Formula	Space group	Case	Functional	Remark	Result	expt.
Ir2PdSi2	P4/mbm	-	PBEsol	-	c33 515.0 GPa; c44 61.95 GPa; Poisson's ratio (Voigt–Reuss–Hill average) 0.362; isotropic aggregate VP 5.221 km/s; isotropic aggregate VS 2.428 km/s; ΘD (elastic) 341.3 K	-
KNi2Se2	I4/mmm	at 4 GPa	LDA	-	V/N 17.2 Å^3/atom	KNi2Se2 (I4/mmm) at ambient pressure: volume 20.49 Å³/atom (diffraction)
trigonal Ga₂AlP₂As	P3̄m1	-	r2SCAN	without LO-TO splitting	ω_max(Γ) 283 cm^-1	-
tetragonal BaMnAs	P4/nmm	-	PBEsol+SOC	-	net magnetization 0.60 μB per atom	-
orthorhombic ZnV₂O₆	Amm2	-	r2SCAN	-	lowest Γ-point phonon frequency excluding acoustic modes (imaginary reported as negative) 47.05 cm^-1; average ε∞ 3.796; directionally averaged long-wavelength refractive index 1.948	-
rhombohedral CaY₂TiO₆	R3	at the lattice parameters of CaIn₂TiO₆	PBEsol	without LO-TO splitting	ω_max(Γ) 680 cm^-1	-
trigonal CsLiGeF₆	P312	(0001)-plane biaxial strain: +3%	HSE06	without LO-TO splitting	ω_max(Γ) 608 cm^-1	-
hexagonal Hf₄AuGeC₂	P6̄m2	-	optB86b-vdW	doubtful: the average over energy may be far from the value at the Fermi level itself, and can even change the other way	DOS near EF (about ±0.2 eV) 0.458 states/eV per atom	-
cubic Cu₈SeO₃	F4̄3m	-	LDA	doubtful: the cell and its end members may not have kept one structure	E_mix (ref. Cu₂O and Cu₂Se, both Pn3̄m) 107.8 meV atom⁻¹	-
monoclinic MoVSi₂	P2/m	-	LDA	doubtful: it includes the strain energy of another functional's geometry	ΔHf -0.24 eV/atom	-
AgSnF6	P-1	+1.5% biaxial strain in the (001) plane	r2SCAN	doubtful: two programs disagree under PBEsol	cell length a 5.240 Å; b 5.244 Å	AgSnF6 (P-1): a = 5.204, b = 5.253, c = 5.632 Å (powder, on the paper's own axes)
tetragonal In₂BP₃	I4̄m2	+3% [001] uniaxial strain, lateral dimensions fixed	HSE06	-	calculated Eg (direct) 1.038 eV	-
cubic Pt₇Ag	Fm3̄m	-	N12	-	ΔHf -0.01 eV/atom	-
cubic SrHfF₆	Fm3̄m	-	PBEsol	-	calculated electronic band gap 7.31 eV	-
RhCu2In	P4/mmm	-	SCAN	-	V/N 14.0 Å^3/atom	-
monoclinic CsInSe	C2/m	-	PBEsol	without LO-TO splitting	ω_max(Γ) 149 cm^-1	-
trigonal GaGeIO₆	P312	-	HLE17	-	orientationally averaged effective hole mass (harmonic average) 0.650 mₑ	-
trigonal TiMoS₂Te₂	P3m1	-	rVV10	-	lowest Γ-point phonon frequency excluding acoustic modes (imaginary reported as negative) 22.43 cm^-1	-
Y2Cu2Zn	Immm	on the lattice of Y2Pt2Zn	HSE03	-	DOS near EF (about ±0.2 eV) 0.636 states/eV per atom	-
SrSbO3	R-3	-	BLYP	-	me* 0.40 mₑ	-
Ti6O	P-31m	-1% biaxial strain in the (11-20) plane	GFN1-xTB (tight binding)	-	strain energy per atom 1.542 meV atom⁻¹; half-trace of the in-plane stress tensor (compression negative) -2.451 GPa	-
orthorhombic ordered CsCl₀.₂I₀.₈	Immm	-	MGGAC	-	me* 0.43 mₑ	-
Zr4GaSnC2	P-6m2	-	r2SCAN	-	ΔHf -0.90 eV/atom	-
monoclinic KICl₂	C2/c	-	rMS-RPBEl	-	ΔHf -1.10 eV/atom	-